{"formula": "Sc4PtCo2Ga", "sg": "R-3m", "xc": "PET-OMat-S (machine-learned potential)", "atomic volume [Å3/atom]": 17}
{"formula": "rhombohedral Cd5Zn2Se2Te5", "sg": "R3m, No. 160", "case": "+0.8% axial strain in the [0001] direction", "xc": "r2SCAN meta-GGA", "atomic volume [Å3/atom]": 32}
{"formula": "monoclinic titanium chromium carbide (Ti2Cr2C3)", "sg": "C2/m, No. 12", "xc": "r2SCAN meta-GGA", "atomic volume [Å3/atom]": 10}
{"formula": "trigonal intermetallic Ni2AuCuSn4", "sg": "P-31m, No. 162", "xc": "r2SCAN+rVV10", "atomic volume [Å3/atom]": 18}
{"formula": "SnGe4Si7", "sg": "Cm", "xc": "DFT (PBEsol)", "atomic volume [Å3/atom]": 22}
{"formula": "rhombohedral Ga4Al3SbAs6", "sg": "R3m, No. 160", "xc": "HSE06 hybrid DFT", "atomic volume [Å3/atom]": 24}
{"formula": "tetragonal intermetallic Sc5Cu4Al", "sg": "P4/mmm, No. 123", "xc": "SG4", "atomic volume [Å3/atom]": 17}
{"formula": "cubic copper germanide (Cu7Ge)", "sg": "Fm-3m, No. 225", "xc": "PET-OMat-S (machine-learned potential)", "atomic volume [Å3/atom]": 12}
{"formula": "rhombohedral intermetallic Co4Ga3Al", "sg": "R-3m, No. 166", "case": "under 4.5 GPa pressure", "xc": "HSE06 hybrid DFT", "atomic volume [Å3/atom]": 11}
{"formula": "rhombohedral scandium gallium aluminum nitride (Sc3Ga2Al2N7)", "sg": "R3m, No. 160", "case": "+2.4% axial strain in the [11-20] direction", "xc": "HSE06 hybrid DFT", "atomic volume [Å3/atom]": 10}
{"formula": "C9H6AuClN3PS3", "sg": "P-1", "case": "at 4 GPa", "xc": "r2SCAN+D4", "atomic volume [Å3/atom]": 12, "measured": "C9H6AuClN3PS3 (P-1) at ambient pressure: volume 14.03 Å³/atom (100 K, diffraction)"}
{"formula": "monoclinic Ti6C5N", "sg": "C2/m, No. 12", "xc": "GFN1-xTB (tight binding)", "atomic volume [Å3/atom]": 10}